{"compound": "C8H4Sb2", "space_group": "P21/c, No. 14", "method": "HSE06+D3", "computed min. direct gap [eV]": 1.426}
{"compound": "Hf3TiAu6", "space_group": "Amm2, No. 38", "method": "r²SCAN", "DOS near EF (about ±0.2 eV) [states/eV per atom]": 0.513, "spin polarization ratio near the Fermi energy [%]": -1.39, "largest single-site spin moment (m_max) [μB]": 1.030}
{"compound": "BaPdP", "space_group": "P63/mmc, No. 194", "method": "MACE-MPA-0 (machine-learned potential)", "V/N [Å³ per atom]": 25}
{"compound": "CoPtIr2Si5", "space_group": "P3m1, No. 156", "method": "r²SCAN", "V/N [Å³ per atom]": 15}
{"compound": "Cd4Ag4Bi3Sb", "space_group": "I4mm, No. 107", "method": "optB86b-vdW", "DOS near EF (about ±0.4 eV) [states/eV per atom]": 0.338}
{"compound": "AgIn3P2Te2", "space_group": "P-4m2, No. 115", "method": "N12", "bulk elastic modulus [GPa]": 53}
{"compound": "full-Heusler MnCo2Si", "system": "under biaxial strain of +2.4% in the (001) plane, other dimensions fixed", "method": "PBEsol+SOC", "magnetic moment per atom [μB per atom]": 1.2, "lab value": "unstrained MnCo2Si (L2_1 full Heusler, Fm-3m): saturation moment per atom = 1.268 μB (4 K, neutron diffraction)"}
{"compound": "ScCuAl4Ge2", "space_group": "R-3m", "method": "PET-OMat-S (machine-learned potential)", "GH [GPa]": 45.80, "Young's modulus (Voigt–Reuss–Hill average) [GPa]": 115.8, "elastic constant C11 [GPa]": 149.8, "elastic constant C12 [GPa]": 54.80, "elastic constant C13 [GPa]": 48.77, "elastic constant C33 [GPa]": 133.9}